## Ni₄AgAl₅ (P4/mmm)
DFT (PBEsol) results
incompressibility: 154 GPa

## ordered Ga₀.₅Al₀.₅Sb (I4̄2d)
DFT (PBEsol) results
lowest zone-centre optic mode frequency (negative when imaginary): 55.50 cm^-1

## BaGeAs₂O₈ (C2/m), V(As)[0], 36-atom supercell
evGW@r2SCAN results
calculated max. energy gap near E_F: 4.563 eV
calculated gap between the highest occupied and lowest unoccupied levels: 4.563 eV

## IrPt₃ (P4/nmm)
DFT (PBEsol) results
a-axis lattice constant: 2.745 Å
unit-cell parameter c: 15.70 Å
calculated density: 21.82 g/cm3
mean distance to the closest neighbouring atom: 2.722 Å
shortest interatomic distance: 2.654 Å

## Ca2Ni3O8 (C2/m)
r2SCAN+rVV10 results
average volume per atom: 11 Å³/atom

## U2Ir2Ga (P4/mbm)
r2SCAN meta-GGA results
remark: doubtful: it includes the strain energy of another functional's geometry
heat of formation: -0.6 eV per atom

## Rb₂TeBr₄I₂ (I4/m)
PET-MAD-S 1.6+D3(BJ) (machine-learned potential) results
incompressibility: 13 GPa

## YScSb₂ (R3̄m), Ge(Sb), 1 of 14 replaced
DFT (PBEsol) results
substitutional energy: 0.9 eV

## AuGa (P6₃/mmc), (112̄0) facet, 7.7 Å thin film
HSE06 hybrid DFT results
calculated band gap: 0.0 eV
experimental value: bulk AuGa (B31, Pnma): band gap 0 eV (a metal, no gap)

## BaNiGe (P4/nmm)
PET-OMat-S (machine-learned potential) results
average volume per atom: 28 Å³/atom
experimental value: BaNiGe (Pnma): volume 25.03 Å³/atom (293 K, diffraction)

## HP3-silicon(IV) sulfide, Cr(Si), 1 of 8 replaced
HSE03 results
remark: doubtful
calculated max. energy gap near E_F: 1.327 eV

## rhombohedral LaGaO3 (R-3c), V substituting for La, 1 in 6
BEEF-vdW results
cell spin magnetic moment: 2 μB
largest atomic spin magnetic moment: 1.821 μB

## MoVS₃Se (P1), Nb(Mo) (next to 4 S and 2 Se), 1 of 4 replaced
rVV10 results
density of states within about 0.4 eV of the Fermi energy: 0.625 states/eV per atom
spin polarisation near the Fermi level: -3.49 %
cell spin magnetic moment: 1.388 μB
largest atomic spin magnetic moment: 0.435 μB

## SrS (strontium sulphide), thin film exposing the (001) face, ~15 Å thick
DFT (PBEsol) results
E_vac − E_VBM: 4.6 eV

## NbVMnSe4 (P1)
HSE06 hybrid DFT results
density of states within about 0.4 eV of the Fermi energy: 0.020 states/eV per atom
largest atomic spin magnetic moment: 4.524 μB

## Zr₂PtSi₂Ge (Pmn2₁), (100) facet, 8.1 Å thin film
HSE06 hybrid DFT results
calculated band gap: 0.0 eV

## Na₁₀SrSn₁₂ (I4̄3m), Mg(Na) (4-fold site), 1 of 20 replaced
PET-OMat-S+D3(BJ) (machine-learned potential) results
substitutional energy: 0.4 eV

## MgCN₂ (magnesium carbodiimide) (R3̄m), Ga(Mg), Ga doping level: 25%
DFT (PBEsol) results
calculated max. energy gap near E_F: 1.263 eV
calculated gap between the highest occupied and lowest unoccupied levels: 0.000 eV

## MgV₂O₄ (I4₁/amd), Cu(V), 1 of 8 replaced
HSE06 hybrid DFT results
substitutional energy: 5.6 eV

## NbW3Se6Te2 (Pm)
r2SCAN+rVV10+SOC results
density of states within about 0.4 eV of the Fermi energy: 0.282 states/eV per atom

## ordered MoVS₀.₅Te₃.₅ (P3m1), Al(V) (6-fold site), 1 of 6 replaced
rVV10 results
substitutional energy: 1.4 eV

## Ni₅Pd₃Cu₄Sn₄ (Pmmm)
optB86b-vdW results
remark: doubtful: it includes the strain energy of another functional's geometry
heat of formation: -0.2 eV per atom

## Mg₃Sc₃Pd₂Au (P6̄2m), (101̄0) facet, 12.4 Å thin film
r2SCAN+SOC results
calculated band gap: 0.0 eV

## Lu3Pd4 (R-3), neutral Pd vacancy (site 3 of 3), 28-atom cell
r2SCAN meta-GGA results
average outward breathing displacement of the defect's nearest neighbours: -0.009 Å
max. displacement of host atoms: 0.180 Å